ordered Hf0.5Ti0.5O2 [I41md, No. 109], +2.25% biaxial (001) strain at constant perpendicular cell length by HSE06 => calculated lowest direct band-gap energy E_dir 4.035 eV
Sc2YN3 [P-3m1, No. 164] by MACE-MPA-0 (machine-learned potential) => elastic constant C44 145.4 GPa, VRH Poisson's ratio 0.190, longitudinal sound speed in the polycrystalline material 8.871 km/s, isotropic aggregate V_S 5.485 km/s, θ_D from the mean sound velocity 773.5 K
PdCoNi2 [F-43m, No. 216] by LDA (VWN) => DOS near E_F (about ±0.2 eV) 1.498 states/eV per atom, ⟨v_F⟩ 1.983 10⁵ m/s, electron spin polarization in an energy window around E_F -72.91 %, max. atomic spin moment m_s 1.902 μ_B
thortveitite-type Cd2As2O7 [C2/m], +0.75% biaxial strain in the (001) plane by PBE => unit cell dimension a 7.171 Å, lattice parameter b 9.316 Å, lattice parameter c 4.916 Å, density ρ 5.038 g/cc, avg. NN distance r_NN 1.817 Å, shortest center-to-vertex distance in the O coordination polyhedron 1.706 Å; vs observed: Cd2As2O7 (C2/m): a = 6.945, b = 9.037, c = 4.853 Å (X-ray diffraction, on the paper's own axes)
Ge3S2Se4, 2D sheet, at the lattice parameters of Sn3S2Se4 by PBEsol (remark: doubtful) => EA 6.1 eV
W2Mo2SeTe7 [Pm] by rev-vdW-DF2 => V/N 25 Å³/atom
disodium hexachlorostannate [P4/mnc, No. 128] by PBE => effective mass of electrons 0.74 m_0
HgMg3S3Se [P3m1, No. 156] by PBEsol => effective mass of electrons 0.17 m_0
Pb2HgSe3 [P-3m1, No. 164] by PW91 (remark: doubtful: the gap is so narrow that the bands may be crossed or inverted) => calculated bandgap energy 0.1 eV
Mg6ZnO7 [R-3m, No. 166], uniaxial [11-20] strain of +1% by r²SCAN => lattice parameter c 50.99 Å, density ρ 4.073 g/cc, avg. NN distance r_NN 2.097 Å, shortest center-to-vertex distance in the Zn coordination polyhedron 2.119 Å, maximum first-shell bond length around zinc 2.143 Å, mean transverse strain ε_trans -0.192 %
MoFeB [Fmmm, No. 69], (001) plane strained biaxially by +2% by PBE => V/N 11 Å³/atom
NiRhCo2 [R-3m, No. 166] by PBE => magnetic moment 1.2 Bohr magnetons per atom